Simulation summary

Q: What does MACE-MPA-0 (machine-learned potential) give for Ni2GeSi (Pmn21, orthorhombic)?
A: The cell volume per atom is 13 Å3/atom.

Q: What does SevenNet-l3i5 (machine-learned potential) give for Pb3Si3N8 (P-6, hexagonal)?
A: The cell volume per atom is 14 Å3/atom.

Task: estimate the DFT (PBEsol) result for SnSi2Ge3 (P3m1, trigonal).
Answer: cell volume per atom 24 Å3/atom

Q: What does DFT (PBEsol) give for TaNbWRu9 (P3m1)?
A: The cell volume per atom is 14 Å3/atom.

Q: What does PET-MAD-S 1.6 (machine-learned potential) give for YMg4Ca (P-6m2, hexagonal)?
A: The cell volume per atom is 27 Å3/atom.

Q: What does MACE-MPA-0 (machine-learned potential) give for Sc3TiN4 (Pm-3m)?
A: The cell volume per atom is 11 Å3/atom.

Task: estimate the MACE-MPA-0 (machine-learned potential) result for calcium carbonate (Pnma, orthorhombic).
Answer: cell volume per atom 13 Å3/atom
Experimentally, it has a volume of 11.35 Å³/atom (diffraction).

Q: What does SevenNet-l3i5 (machine-learned potential) give for Ti3HfS8 (Cmmm, orthorhombic)?
A: The cell volume per atom is 21 Å3/atom.

Q: What does PET-OMat-S (machine-learned potential) give for GaAlLa12As2 (I4/mmm, tetragonal)?
A: The cell volume per atom is 29 Å3/atom.

Q: What does CHGNet 0.3.0 (machine-learned potential) give for VMgLiO4 (Cmcm, orthorhombic)?
A: The cell volume per atom is 11 Å3/atom.
In the lab, VMgLiO4 (Cmcm) shows a volume of 10.80 Å³/atom (293 K, diffraction).

Q: What does MACE-MPA-0 (machine-learned potential) give for tin(IV) oxide (P3121, trigonal)?
A: The cell volume per atom is 19 Å3/atom.
Measurements on SnO2 (P42/mnm) find a volume of 11.91 Å³/atom (diffraction).

Task: estimate the MACE-MPA-0+D3(BJ) (machine-learned potential) result for WMoS2Se2 (Cm).
Answer: cell volume per atom 19 Å3/atom

Task: estimate the DFT (PBE) result for GaInScZr3 (P3m1, trigonal).
Answer: cell volume per atom 21 Å3/atom

Q: What does DFT (r2SCAN) give for Sc3B5N8 (Cm, monoclinic)?
A: The cell volume per atom is 9 Å3/atom.

Task: estimate the MACE-MPA-0 (machine-learned potential) result for CsRbSnClI5 (Imm2).
Answer: cell volume per atom 46 Å3/atom

Q: What does DFT (r2SCAN) give for zirconium titanate (Pmma, orthorhombic)?
A: The cell volume per atom is 13 Å3/atom.

Q: What does SevenNet-l3i5+D3(BJ) (machine-learned potential) give for Bi4SnGe3O14 (R-3m)?
A: The cell volume per atom is 13 Å3/atom.

Task: estimate the PET-OMat-S (machine-learned potential) result for NaCr2S4 (P2/m).
Answer: cell volume per atom 20 Å3/atom

Task: estimate the DFT (LDA) result for 1T-SnSSe.
Answer: cell volume per atom 23 Å3/atom

Task: estimate the MACE-MPA-0+D3(BJ) (machine-learned potential) result for corundum-type In2O3 (R-3c).
Answer: cell volume per atom 13 Å3/atom
Experimentally, it has a volume of 12.61 Å³/atom (diffraction).

Task: estimate the PET-OMat-S (machine-learned potential) result for CsCl-type SiCo (Pm-3m).
Answer: cell volume per atom 11 Å3/atom

Q: What does PET-OMat-S (machine-learned potential) give for In2NiO4 (Fd-3m, cubic)?
A: The cell volume per atom is 13 Å3/atom.

Q: What does PET-OMAD-S (machine-learned potential) give for PtPdTe4 (P21/c)?
A: The cell volume per atom is 24 Å3/atom.

Task: estimate the DFT (PBE) result for W3Ag4Ta (Im-3m, cubic).
Answer: cell volume per atom 17 Å3/atom